ordered Cd0.5Hg0.5S0.5Te0.5(11-20) surface (space group R3m) (d_slab = 6.6 Å) was studied in PBEsol, where its surface energy γ equals 0.24 J/m².
Vac_O (q = 0) (site 2 of 4) in ordered Si0.75Ge0.25O2 (space group C2) (24-atom supercell, referenced to the pure elements) was studied in optB86b-vdW (remark: doubtful: it includes the strain energy of another functional's geometry), where its formation energy equals 5.24 eV.
Vac_Sc (q = 0) (site 2 of 2) in ordered Sc0.8In0.2N (space group R-3m) (supercell of 30 atoms) was studied in PBEsol, where its highest spin magnetic moment among all atomic sites equals 0.083 μB.
A neutral Se vacancy in Sn4S5Se3 (space group R3m) (24-atom cell) was studied in r2SCAN, where its mean outward NN displacement Δr around the defect equals 0.053 Å and its max. displacement of host atoms equals 0.608 Å.
When In (I4/mmm) is measured, the work function is 4.12 eV. bcc indium metal(111) surface (d_slab = 7.7 Å) was studied in PBEsol, where its WF equals 3.95 eV.
ordered W0.5Mo0.5Si2 (space group C2/m) was studied in PBEsol, where its density of states N(E) averaged over approximately EF ± 0.4 eV equals 0.129 states/eV per atom.
Within PBE, ordered W0.25Mo0.75S2 (space group Pmm2) is found to have a theoretical max. energy gap near EF of 0.760 eV and a theoretical energy gap between occupied and unoccupied states of 0.760 eV.
Within PBE, InAlGaP3(11-20) surface (space group P3m1) (d_slab = 9.9 Å) is found to have an EA of 4.34 eV.
When LiGaO2 (Pna21) is measured, the optical gap is 5.6 eV (at an unstated temperature, on a sample made by ion exchange). Within HSE06@PBE, alpha-LiGaO2 (space group R-3m) is found to have a theoretical smallest direct gap of 5.902 eV.
Ti_Zr (11-fold site) in omega-phase zirconium (5.56% Ti-doped) was studied in LDA, where its density of states N(E) averaged over approximately EF ± 0.4 eV equals 1.066 states/eV per atom.
Within PBE, MgCa3F8 (space group Pm-3m) is found to have a static dielectric constant ε0 of 11.9.
In the lab, MgSiN2 (Pna21) shows a density of 3.12 g/cm³ (X-ray density, X-ray powder diffraction). chalcopyrite magnesium silicon nitride was studied in PBE, where its lattice constant a equals 4.623 Å, its c-axis length equals 8.078 Å, its mass per unit volume equals 3.093 g/cc, its average nearest-neighbour interatomic distance equals 1.849 Å and its average distance d_avg from Mg to the 4 nearest atoms equals 2.108 Å.